Computed values

Within GFN1-xTB (tight binding), WZrS2Se2 (space group Pm, no. 6) (remark: doubtful: it relaxed to a cell whose proportions differ from the given one's by over 8%) is found to have a compression modulus of 52 GPa.

Within PBEsol, Cs2SnI6 (space group Fm-3m) (+2% uniaxial strain along [001]) is found to have a computed band gap of 0.00 eV.

Within r2SCAN, Na4MnN2S (space group P4/mmm) (at 6 GPa) (remark: doubtful) is found to have a longest center-to-vertex distance in the Na coordination polyhedron of 2.414 Å.

Cu2Cr6CN (space group Fm-3m, no. 225) was studied in CHGNet 0.3.0 (machine-learned potential), where its cell volume per atom equals 11.0 Å³/atom.

Within rev-vdW-DF2, AgCrP2Se6 (space group C2) is found to have a largest atomic spin magnetic moment of 2.848 μ_B.

Within r2SCAN, LiAuF6 (lithium hexafluoroaurate) (space group R-3, no. 148) (+1.6% (0001) biaxial strain, out-of-plane dimension fixed) is found to have a total energy per atom referenced to zero strain of 0.882 meV/atom and an average in-plane stress (tensile positive) of 0.673 GPa.

ZrHf2O6 (space group P-3m1, no. 164) (P = 15 GPa) was studied in HSE06@PBE, where its computed min. direct gap equals 5.740 eV.

TiO2 (titania) (space group P63/mmc, no. 194) was studied in PBE, where its enthalpy of formation equals -3.01 eV per atom. When TiO2 (phase not stated) is measured, the formation enthalpy is -939.7 kJ/mol (298.15 K).

Within PET-OMat-S (machine-learned potential), Mn3Fe3GaBi (space group P-6m2) is found to have a compression modulus of 64 GPa.

Ga3As2Sb (space group I-4m2, no. 119) was studied in r2SCAN, where its enthalpy of formation equals -0.34 eV per atom.

ZrPbO2Se (space group P4/mmm, no. 123) was studied in PW91, where its computed band gap equals 1.04 eV.

Within LAK, TiTaAlC (space group P-6m2) is found to have a computed band gap of 0.00 eV.

Within PBE, hcp aluminum is found to have an electronic density of states near the Fermi level (within about 0.2 eV) of 0.430 states/eV per atom.

ZrHf2SiO8 (space group I-4m2, no. 119) (biaxial ε∥ = +0.75%, (001) plane) was studied in r2SCAN, where its hole effective mass (harmonic mean over directions) equals 2.951 m_0, its total energy per atom referenced to zero strain equals 1.347 meV/atom and its average in-plane stress (tensile positive) equals 2.781 GPa.

Within Stillinger-Weber (force field), a freestanding sheet of ordered W0.5Mo0.5Te2 (biaxially strained in plane by +1.6%) is found to have a lowest q = 0 optical phonon frequency ν_opt (minus sign if imaginary) of 87.40 cm⁻¹.

Within HSE06@PBE, HfZr3O8 (space group Amm2) is found to have a computed band gap of 6.18 eV.

Ba2TiPbO6 (space group Amm2) was studied in HSEsol, where its computed band gap equals 1.55 eV.

Within PBE+U, Bi2Mn4O9 (space group Pbam) is found to have an enthalpy of formation of -1.81 eV per atom.

Within MACE-MPA-0 (machine-learned potential), Co6AlTi (space group P4/mmm, no. 123) (remark: without LO-TO splitting) is found to have a highest optical phonon frequency at Γ of 322 cm⁻¹.

HgCuAuI4 (space group P222, no. 16) (in the AgCuHgI4 lattice) was studied in HSEsol, where its computed band gap equals 1.31 eV.

ZnSb2TiS6 (space group R3, no. 146) was studied in PBEsol (remark: doubtful), where its mean distance d_avg of the 6 nearest atoms from the Zn site equals 2.559 Å.

Within r2SCAN, Hf2PbSrO6 (space group P4/mmm, no. 123) (remark: doubtful: it includes the strain energy of another functional's geometry) is found to have an enthalpy of formation of -3.26 eV per atom.

Within PBEsol, a freestanding sheet of AsSbSTe2 (remark: doubtful) is found to have an IP of 5.76 eV.

Within rSCAN, CuTe (copper(II) telluride) (space group Fm-3m, no. 225) is found to have a cell volume per atom of 20.3 Å³/atom. Experimentally, CuTe (Pmmn) has a volume of 21.37 Å³/atom (diffraction).

ordered Ge0.5Sn0.5O (space group P4mm, no. 99) was studied in optB88-vdW, where its cell volume per atom equals 17.4 Å³/atom.

W2Hf2CaS6 (space group P4/mmm, no. 123) (P = 5 GPa) was studied in PBEsol, where its electronic density of states near the Fermi level (within about 0.4 eV) equals 0.342 states/eV per atom.

Hg2PBr (space group P3m1, no. 156) was studied in PBE, where its density equals 7.780 g/cm^3, its mean nearest-neighbour (NN) spacing equals 2.736 Å, its lattice parameter a equals 4.119 Å, its unit cell dimension c equals 7.437 Å and its mean distance d_avg of the 6 nearest atoms from the P site equals 2.735 Å.

A sheet of HfVSe4 was studied in HSE06 (remark: doubtful: this k-mesh is coarse for a metal), where its work function φ equals 5.90 eV.

Within PBE, hexagonal cadmium telluride (initial space group Cmc21) is found to have an enthalpy of formation of -0.46 eV per atom. In the lab, CdTe (β, F-43m) shows a formation enthalpy of -100 kJ/mol.

Hf3SnPb2O9 (space group P4/mmm, no. 123) was studied in LAK (remark: doubtful), where its me* equals 0.30 m_0.

Within LDA, GaIn2P2Sb (space group Imm2, no. 44) is found to have a cell volume per atom of 25.7 Å³/atom.

ordered Sn0.5Ge0.5Se0.75Te0.25 (space group Pm, no. 6) was studied in rev-vdW-DF2, where its d_min(Te–first shell) equals 2.771 Å and its longest center-to-vertex distance in the Te coordination polyhedron equals 2.956 Å.